DFT results

trirutile Ta2VO6, (100) facet, 7.1 Å thick
functional: r2SCAN+rVV10
remark: not the ground state
IP: 4.68 eV

V2CoPd in P4/mmm, (110) facet, 7.4 Å thick
functional: DFT-LDA
calculated electronic band gap: 0.00 eV

Ta2CN in P-6m2, neutral B interstitial, 32 atoms per supercell, pure elements as reference
functional: optB88-vdW
remark: doubtful: it includes the strain energy of another functional's geometry
defect formation enthalpy ΔH_f: -1.26 eV

L12 YPd3 in Pm-3m, (111) facet, 11.7 Å thick
functional: DFT (r2SCAN)
work function Φ: 4.07 eV

Ta3Ge2 in P4/mbm, (100) facet, 10.2 Å thick
functional: hybrid DFT (HSE06)
remark: doubtful: it includes the strain energy of another functional's geometry
specific surface energy: 2.20 J/m²

Y3Pd2Sn3 in P-62m
functional: hybrid DFT (HSE06)
calculated electronic band gap: 0.00 eV

LiCa4B3N6 in Im-3m, Si substituting for B, 1 in every 6 substituted
functional: GW (G0W0 from r2SCAN)
calculated widest band gap in the vicinity of the Fermi level: 1.791 eV
calculated energy separation between the highest filled and lowest empty states: 1.791 eV

alpha-LiIO3
functional: DFT (PBEsol)
calculated electronic band gap: 3.30 eV
measured: band gap = 4.43 eV (experimental indirect gap at room temperature)

HfIn2 in I41/amd, (001) surface, 6.7 Å film
functional: DFT (r2SCAN)
DOS within ~0.2 eV of E_F: 0.500 states/eV per atom

Hf4TaMo3Ge4 in Pm
functional: MACE-MPA-0 (machine-learned potential)
ΔE_f: -0.57 eV/atom

M'-type GdTaO4, Ti substituting for Gd, 1 in every 4 substituted
functional: hybrid DFT (HSE06)
calculated energy separation between the highest filled and lowest empty states: 2.859 eV
total spin magnetic moment of the cell: 22 Bohr magnetons
maximum site-projected spin moment: 6.843 Bohr magnetons

CeCo2Ge2 in I4/mmm, (100) facet, 8.0 Å thick
functional: DFT (PBEsol)
calculated electronic band gap: 0.00 eV

Cd4ZnS4Te in Imm2
functional: r2SCAN+rVV10
conduction-band effective mass: 0.14 m₀

Sr5LuO12 in Pm, widely separated impurity pair
functional: hybrid DFT (HSE06)
remark: doubtful: it includes the strain energy of another functional's geometry
pair binding energy (negative = bound): -0.909 eV

ilmenite NiTiO3 in R-3
functional: DFT-LDA
remark: not the ground state
maximum site-projected spin moment: 1.495 Bohr magnetons
measured: ordered moment = 2.2 μB (trigonal, for Ni, 4.2 K)

SrPdGa2 in R-3m, (11-20) facet, 6.5 Å thick
functional: DFT-LDA
calculated electronic band gap: 0.00 eV